DFT results

GGA-PBEsol run on Ti2CN (R-3m), boron-on-nitrogen substitution, substituted fraction x = 1/7 finished: unit-cell parameter a = 3.016 Å, lattice parameter c = 14.78 Å, mean distance between the dopant and its 6 nearest neighbours = 2.168 Å, relative change in mean atomic volume = 1.198 %
r²SCAN run on Ni4AuCuSn2 (R-3m) finished: unit-cell parameter a = 4.249 Å, lattice parameter c = 21.04 Å
GGA-PBEsol run on Cs2AgInBr3Cl3 (Fmm2) finished: unit-cell parameter a = 10.45 Å, b-axis length = 10.87 Å, lattice parameter c = 10.66 Å
GGA-PBE run on BiSb3S3Te3, selenium-on-tellurium substitution (site 1 of 3) in a sheet, substituted fraction x = 1/6 finished: unit-cell parameter a = 4.124 Å, b-axis length = 7.153 Å, height difference Δz between the highest and lowest atoms = 7.196 Å, mean distance between the dopant and its 6 nearest neighbours = 3.035 Å, relative change in area per atom = -0.972 %
GGA-PBE run on zincblende SiGe, arsenic-on-germanium substitution, substituted fraction x = 1/16 finished: unit-cell parameter a = 5.614 Å, mean distance between the dopant and its 4 nearest neighbours = 2.465 Å, relative change in mean atomic volume = 0.118 %
GGA-PBE run on CoRhAl4 (R-3m) finished: unit-cell parameter a = 4.064 Å, lattice parameter c = 20.06 Å, calculated density = 4.686 g/cc, nearest-neighbor distance averaged over all atoms = 2.446 Å, shortest interatomic distance = 2.407 Å
GGA-PBE run on BaFe2TiO6 (R3), Ta substituting for Ti, 1 in 4 finished: unit-cell parameter a = 5.413 Å, lattice parameter c = 14.62 Å, mean distance between the dopant and its 6 nearest neighbours = 2.020 Å, relative change in mean atomic volume = 1.891 %
GGA-PBEsol run on MgZnO2 (R-3m), gallium-on-zinc substitution, substituted fraction x = 1/7 finished: unit-cell parameter a = 3.026 Å, lattice parameter c = 14.70 Å, mean distance between the dopant and its 6 nearest neighbours = 2.082 Å, relative change in mean atomic volume = 1.884 %
rev-vdW-DF2 run on Sb2Se2Te (R3m) finished: unit-cell parameter a = 4.145 Å, lattice parameter c = 29.06 Å, calculated density = 6.096 g/cc, nearest-neighbor distance averaged over all atoms = 2.931 Å, average interlayer distance d = 9.685 Å; vs observed: a = 4.112, c = 29.495 Å (diffraction)
GGA-PBE run on Si3C (P3m1) finished: unit-cell parameter a = 3.412 Å, lattice parameter c = 5.901 Å
GGA-PBE run on Al2AsSb (P1) finished: unit-cell parameter a = 4.228 Å, b-axis length = 7.327 Å, lattice parameter c = 11.18 Å
GGA-PBE run on NaCuO2 (C2/m) finished: unit-cell parameter a = 6.665 Å, b-axis length = 2.771 Å, lattice parameter c = 6.121 Å; vs observed: a = 6.351, b = 2.747, c = 6.103 Å (powder, time-of-flight neutron diffraction, on the paper's own axes)
r²SCAN run on Ag3As (P63/mmc) finished: unit-cell parameter a = 5.881 Å, lattice parameter c = 4.739 Å
LDA run on Ta2Si (I4/mcm), arsenic-on-silicon substitution, substituted fraction x = 1/8 finished: unit-cell parameter a = 6.098 Å, lattice parameter c = 5.058 Å, mean distance between the dopant and its 10 nearest neighbours = 2.622 Å, relative change in mean atomic volume = 0.474 %
GGA-PBE run on Cu2Sb (P4/nmm) finished: unit-cell parameter a = 4.032 Å, lattice parameter c = 6.155 Å; vs observed: a = 3.99, c = 6.09 Å (Cu2Sb type)
GGA-PBE run on In2SbAs (P-4m2) finished: unit-cell parameter a = 4.542 Å, lattice parameter c = 12.79 Å
r²SCAN run on Sr2TiSnO6 (P4/mmm) finished: unit-cell parameter a = 5.638 Å, lattice parameter c = 4.002 Å, calculated density = 5.714 g/cc, nearest-neighbor distance averaged over all atoms = 2.138 Å, mean Sr–neighbor distance (12 nearest neighbors) = 2.823 Å
r²SCAN run on 6R-CaSi2, cadmium-on-calcium substitution, substituted fraction x = 1/8 finished: unit-cell parameter a = 3.839 Å, lattice parameter c = 30.57 Å, mean distance between the dopant and its 7 nearest neighbours = 3.001 Å, relative change in mean atomic volume = -0.687 %
r²SCAN run on YBi2O4Cl (P4/mmm), sulfur-on-chlorine substitution, substituted fraction x = 1/4 finished: unit-cell parameter a = 3.857 Å, lattice parameter c = 8.943 Å, mean distance between the dopant and its 20 nearest neighbours = 3.572 Å, relative change in mean atomic volume = -0.675 %
GGA-PBEsol run on Fe2S3O12 (R-3) finished: unit-cell parameter a = 8.281 Å, lattice parameter c = 22.38 Å; vs observed: a = 8.14, c = 21.99 Å (mikasaite)
r²SCAN run on LiAuS (Fddd) finished: unit-cell parameter a = 8.988 Å, b-axis length = 9.054 Å, lattice parameter c = 11.24 Å; vs observed: a = 8.925, b = 8.969, c = 11.206 Å (153 K, diffraction, on the paper's own axes)
GGA-PBE run on TaNb2AsP2 (Cm), sulfur-on-phosphorus substitution (site 3 of 4), substituted fraction x = 1/12 finished: unit-cell parameter a = 12.05 Å, b-axis length = 3.381 Å, lattice parameter c = 10.13 Å, mean distance between the dopant and its 6 nearest neighbours = 2.561 Å, relative change in mean atomic volume = -0.179 %
PBE+D3(BJ) run on HfTiSe4 (P-3m1), vanadium-on-titanium substitution, substituted fraction x = 1/4 finished: unit-cell parameter a = 3.593 Å, lattice parameter c = 11.88 Å, mean distance between the dopant and its 6 nearest neighbours = 2.538 Å, relative change in mean atomic volume = -0.831 %
r²SCAN run on Sc3C2F (P-3m1) finished: unit-cell parameter a = 3.337 Å, lattice parameter c = 8.232 Å